crystal, space group, theory, remark, result, measured
Sr2CaGa3Sn3H3, R3, PET-OMat-S+D3(BJ) (machine-learned potential), -, elastic constant C44 33.45 GPa; Poisson's ratio (Hill average) 0.219; longitudinal speed of sound in a polycrystal 4.098 km/s; transverse speed of sound in a polycrystal 2.459 km/s; elastic Debye temperature 294.5 K, -
ScAlBi2, R3m, PET-OMat-S (machine-learned potential), -, elastic constant C44 2.29 GPa; Poisson's ratio (Hill average) 0.414, -
Ba₂ZrRuO₆, "P4/mmm, No. 123", MACE-MPA-0 (machine-learned potential), -, elastic constant C44 74.89 GPa; Poisson's ratio (Hill average) 0.289; longitudinal speed of sound in a polycrystal 6.373 km/s; transverse speed of sound in a polycrystal 3.471 km/s; elastic Debye temperature 472.8 K, -
InGaSb2, P3m1, GGA-PBEsol, doubtful, elastic constant C44 19.58 GPa; Poisson's ratio (Hill average) 0.277; Vickers hardness (empirical estimate) 3.631 GPa; longitudinal speed of sound in a polycrystal 3.720 km/s; transverse speed of sound in a polycrystal 2.067 km/s; elastic Debye temperature 216.9 K, -
Cd2HfSnO6, R3, SevenNet-0 (machine-learned potential), -, elastic constant C44 70.58 GPa; Poisson's ratio (Hill average) 0.308; longitudinal speed of sound in a polycrystal 5.553 km/s; transverse speed of sound in a polycrystal 2.923 km/s; elastic Debye temperature 413.6 K, -
Cu3Au-type PdAu₃, -, GGA-PBEsol, -, elastic constant C44 44.21 GPa; Poisson's ratio (Hill average) 0.421; longitudinal speed of sound in a polycrystal 3.534 km/s; transverse speed of sound in a polycrystal 1.308 km/s; elastic Debye temperature 174.3 K, -
TiMoRh₃Co₃, "P4mm, No. 99", PET-OMat-S (machine-learned potential), -, elastic constant C44 161.9 GPa; Poisson's ratio (Hill average) 0.258; longitudinal speed of sound in a polycrystal 6.202 km/s; transverse speed of sound in a polycrystal 3.540 km/s; elastic Debye temperature 499.0 K, -
VSiC₂, "P6₃mc, No. 186", PET-MAD-S 1.6 (machine-learned potential), -, elastic constant C44 78.02 GPa; Poisson's ratio (Hill average) 0.291; longitudinal speed of sound in a polycrystal 9.545 km/s; transverse speed of sound in a polycrystal 5.186 km/s; elastic Debye temperature 776.9 K, -
Ti₂RuAl, "P4/mmm, No. 123", MACE-MPA-0 (machine-learned potential), -, elastic constant C44 88.69 GPa; Poisson's ratio (Hill average) 0.360; longitudinal speed of sound in a polycrystal 6.278 km/s; transverse speed of sound in a polycrystal 2.937 km/s; elastic Debye temperature 398.3 K, -
Ti₅SiC₆, "P31m, No. 157", MACE-MPA-0 (machine-learned potential), -, elastic constant C44 121.7 GPa; Poisson's ratio (Hill average) 0.295; longitudinal speed of sound in a polycrystal 8.463 km/s; transverse speed of sound in a polycrystal 4.560 km/s; elastic Debye temperature 665.6 K, -
Ga5NP2As2, R3m, MACE-MPA-0 (machine-learned potential), -, elastic constant C44 32.45 GPa; Poisson's ratio (Hill average) 0.325; Vickers hardness (empirical estimate) 4.479 GPa; longitudinal speed of sound in a polycrystal 4.909 km/s; transverse speed of sound in a polycrystal 2.498 km/s; elastic Debye temperature 306.7 K, -
ordered GaAs₀.₅Sb₀.₅, "P3m1, No. 156", PET-OMat-S+D3(BJ) (machine-learned potential), -, elastic constant C44 24.16 GPa; Poisson's ratio (Hill average) 0.275; Vickers hardness (empirical estimate) 4.560 GPa; longitudinal speed of sound in a polycrystal 4.247 km/s; transverse speed of sound in a polycrystal 2.368 km/s; elastic Debye temperature 265.3 K, -
WMoS2Te2, P-6m2, rVV10, -, elastic constant C44 15.27 GPa, -
SnO₂, "P4₂/nmc, No. 137", vdW-DF-cx, doubtful: the cell is unstable against strain in DFT, elastic constant C44 6.19 GPa; Poisson's ratio (Hill average) 0.405, "SnO2 (P42/mnm): Poisson's ratio = 0.29 (single crystal, Voigt-Reuss-Hill average of ultrasonic elastic constants)"
Sc2TiBiO6, R3, SevenNet-0 (machine-learned potential), -, elastic constant C44 49.16 GPa; Poisson's ratio (Hill average) 0.342; longitudinal speed of sound in a polycrystal 5.785 km/s; transverse speed of sound in a polycrystal 2.835 km/s; elastic Debye temperature 405.6 K, -
α-Al, -, r²SCAN, -, elastic constant C44 44.77 GPa, "C44 = 28 GPa (fcc, single crystal, 298 K)"
B2 AuZn, Pm-3m, GGA-PBE, -, elastic constant C44 46.92 GPa; Poisson's ratio (Hill average) 0.424, "C44 = 66.6 GPa (single crystal, 0 K, resonant ultrasound spectroscopy)"
ordered Zn₀.₂₅Cd₀.₇₅Se, "P-43m, No. 215", GGA-PBEsol, -, elastic constant C44 25.53 GPa; Poisson's ratio (Hill average) 0.353; longitudinal speed of sound in a polycrystal 3.749 km/s; transverse speed of sound in a polycrystal 1.788 km/s; elastic Debye temperature 200.7 K, -
CSi₃, "P-4m2, No. 115", PET-OMat-S (machine-learned potential), -, elastic constant C44 105.6 GPa; Poisson's ratio (Hill average) 0.246; Vickers hardness (empirical estimate) 11.43 GPa; longitudinal speed of sound in a polycrystal 9.151 km/s; transverse speed of sound in a polycrystal 5.310 km/s; elastic Debye temperature 713.1 K, -
YPbPS, "P4/mmm, No. 123", MACE-MPA-0 (machine-learned potential), -, elastic constant C44 23.41 GPa; Poisson's ratio (Hill average) 0.283; longitudinal speed of sound in a polycrystal 4.351 km/s; transverse speed of sound in a polycrystal 2.392 km/s; elastic Debye temperature 272.1 K, -
AgIn₃As₂Se₂, "P-4m2, No. 115", PET-OMAD-S (machine-learned potential), -, elastic constant C44 26.35 GPa; Poisson's ratio (Hill average) 0.336; longitudinal speed of sound in a polycrystal 3.709 km/s; transverse speed of sound in a polycrystal 1.842 km/s; elastic Debye temperature 203.2 K, -
TiNbCo₄Al₂, "P4/mmm, No. 123", PET-OMat-S (machine-learned potential), -, elastic constant C44 110.0 GPa, -
Pb₂GeS₂Se, "P3m1, No. 156", PET-OMAD-S (machine-learned potential), -, elastic constant C44 11.32 GPa, -
γ-TiAl, -, PET-OMat-S (machine-learned potential), -, elastic constant C44 115.2 GPa; Poisson's ratio (Hill average) 0.263; longitudinal speed of sound in a polycrystal 7.103 km/s; transverse speed of sound in a polycrystal 4.030 km/s; elastic Debye temperature 526.9 K, "TiAl (γ, P4/mmm): Poisson's ratio = 0.238"
Co₃FeSi₄, "R3, No. 146", MACE-MPA-0 (machine-learned potential), -, elastic constant C44 136.9 GPa; Poisson's ratio (Hill average) 0.261; longitudinal speed of sound in a polycrystal 7.908 km/s; transverse speed of sound in a polycrystal 4.499 km/s; elastic Debye temperature 676.1 K, -
B1 HfN, -, GGA-PBEsol, -, elastic constant C44 122.0 GPa; Poisson's ratio (Hill average) 0.259; longitudinal speed of sound in a polycrystal 6.055 km/s; transverse speed of sound in a polycrystal 3.453 km/s; elastic Debye temperature 508.2 K, "C44 = 150 GPa (295 K, neutron scattering), Poisson's ratio = 0.28 (sound velocity), Debye temperature = 421 K (calorimetric)"
AuIn2, Fm-3m, GGA-PBEsol, -, "elastic constant C44 25.75 GPa; Drude plasma energy (mean over directions) 7.456 eV; resistivity times mean free path, ρλ (mean over directions) 11.04 10⁻¹⁶ Ω m²; Poisson's ratio (Hill average) 0.360; longitudinal speed of sound in a polycrystal 3.172 km/s; transverse speed of sound in a polycrystal 1.484 km/s", -
WMoN2, P3m1, PET-OMat-S (machine-learned potential), -, elastic constant C44 208.7 GPa, -
LaBi, "Fm-3m, No. 225", GGA-PBEsol, -, elastic constant C44 16.14 GPa, -
ordered LiTa₀.₅Nb₀.₅O₃, "R-3, No. 148", MACE-MPA-0 (machine-learned potential), -, elastic constant C44 105.3 GPa; Poisson's ratio (Hill average) 0.224; longitudinal speed of sound in a polycrystal 6.816 km/s; transverse speed of sound in a polycrystal 4.063 km/s; elastic Debye temperature 601.6 K, -
Pt, Fm-3m, rSCAN, -, elastic constant C44 58.37 GPa, C44 = 76.5 GPa (fcc)
CoCuPt, "P6₃/mmc, No. 194", MACE-MPA-0 (machine-learned potential), -, elastic constant C44 14.87 GPa, -